DFT results

At the mBJ level, Cr1 Na1 Se2 in C2/m, no. 12 (at 2 GPa) (remark: not the ground state) shows a theoretical energy band gap of 1.71 eV.

According to DFT-PBEsol, Au1 Hg1 Sn8 in C222, no. 21 (remark: doubtful) has a density of states at the Fermi energy of 0.334 states/eV per atom.

According to DFT-PBE, Ag1 In1 Sn1 in Cm, no. 8 (+1% biaxial strain in the (010) plane) has a DOS within ~0.2 eV of E_F of 0.445 states/eV per atom and an average of the two in-plane principal stresses (tension taken as positive) of 0.521 GPa.

According to rSCAN, zircon-type ScPO4 in I41/amd (+1% biaxial strain in the (001) plane) has a theoretical energy band gap of 5.16 eV. Experimentally, unstrained ScPO4 (I41/amd) has a band gap of 7.2 eV.

At the DFT-PBE level, C1 N3 Nb4 in Pm-3m, no. 221 shows a DOS within ~0.2 eV of E_F of 0.500 states/eV per atom.

At the DFT-PBE level, Al2 As2 Li3 in C2/m, no. 12 shows a DOS within ~0.2 eV of E_F of 0.240 states/eV per atom.

According to r2SCAN+D3(BJ), selenium in Pmma, no. 51 (+1.5% biaxial strain in the (001) plane) (remark: doubtful) has an E_strained − E_unstrained of 5.130 meV/atom.

At the DFT-PBEsol level, Nb1 O8 Ta1 W2 in Pm, no. 6 (+1% uniaxial strain along [001]) shows a theoretical energy band gap of 0.00 eV.

At the DFT-PBEsol level, L21 Ni2VSn shows an average v_F of 2.262 10⁵ m/s.

According to PET-OMat-S (machine-learned potential), wurtzite InAs in P63mc has an elastic stiffness c44 of 21.40 GPa, a Poisson's ratio (Hill) of 0.277, a Vickers hardness predicted by an empirical model of 3.756 GPa, a speed of sound (longitudinal, polycrystalline) of 3.898 km s⁻¹, a speed of sound (shear waves, polycrystal) of 2.165 km s⁻¹ and an elastic-constant Debye temperature T_D of 231.9 K. In the lab, InAs (F-43m) shows a Poisson's ratio of 0.3, a longitudinal speed of sound of 4.28 km/s and a transverse speed of sound of 2.35 km/s. In the lab, InAs (sphalerite, F-43m) shows a Debye temperature of 249 K (0 K). In the lab, InAs (zincblende, F-43m) shows a Knoop hardness of 374 kgf/mm², or 3.67 GPa (25 g load).

At the DFT-PBE level, Cd3SSeTe in Imm2 (+2% biaxial strain in the (001) plane, other dimensions held) shows an E_strained − E_unstrained of 5.975 meV/atom and an average of the two in-plane principal stresses (tension taken as positive) of 1.738 GPa.

At the DFT-PBEsol level, niobium pentoxide in Pmmn, no. 59 shows a theoretical direct band gap of 2.836 eV. Experiment gives Nb2O5 (orthorhombic, Pbam) a band gap of 3.5 eV.

At the PBE0@PBE level, Br1 Cl1 In2 O2 in Pmm2, no. 25 shows a theoretical energy band gap of 3.88 eV.

At the DFT-PBE level, Au1 O7 Ru1 V2 in C2, no. 5 shows a density ρ of 5.857 g cm⁻³, an average nearest-neighbour interatomic distance of 1.797 angstrom, a unit-cell parameter a of 7.300 angstrom, a lattice constant b of 8.245 angstrom, a c of 5.031 angstrom and a ∠(a, c) of the conventional cell of 106.5 degrees.

According to DFT-PBE, Cu7 In1 O4 in P2/m, no. 10 (+1.5% uniaxial strain along [001]) has a distance from indium to the furthest atom in its first coordination sphere of 2.499 angstrom and an average lateral strain of -0.754 %.

At the DFT (r2SCAN) level, Co4 Hf1 Si4 Zr1 in Cmmm, no. 65 (+3% biaxial strain in the (001) plane) shows a volume of 13.7 Å³/atom.

According to DFT (LDA), ordered TiS0.5Se1.5 in P3m1, no. 156 has a volume of 19.2 Å³/atom.

According to DFT (r2SCAN), GeSi5 in P3m1 has an incompressibility of 94 GPa.

According to r2SCAN+D3(BJ), ordered Cs0.5Rb0.5H in R-3m, no. 166 (remark: doubtful) has a hole effective mass m_h* harmonically averaged over directions of 0.807 m_e.

At the GFN1-xTB (tight binding) level, SiGe5C2 in P3m1 shows a volume of 17.7 Å³/atom.

According to GW (G0W0 from PBE), O6 Sr2 Ti1 Zr1 in Amm2, no. 38 has a theoretical energy band gap of 3.93 eV.

According to GFN1-xTB (tight binding), ordered Si0.5Ge0.5 in P3m1, no. 156 (+1.5% uniaxial strain along [0001]) (remark: without LO-TO splitting) has an ω_max(Γ) of 421 cm-1. Measurements on Si0.5Ge0.5 (diamond-type random alloy, Fd-3m) find a highest zone-centre phonon of 490 cm⁻¹ (film, 300 K, Raman scattering).

According to DFT (LDA), lanthanum arsenate in I41/amd, no. 141 (at 8 GPa) has a unit-cell parameter a of 7.157 angstrom, a c of 6.438 angstrom, a density ρ of 5.596 g cm⁻³, an average nearest-neighbour interatomic distance of 1.796 angstrom and a change in cell volume of -5.249 %.

At the PET-MAD-S 1.6 (machine-learned potential) level, cubic lanthanum aluminate in Pm-3m, no. 221 (remark: without LO-TO splitting) shows an ω_max(Γ) of 654 cm-1.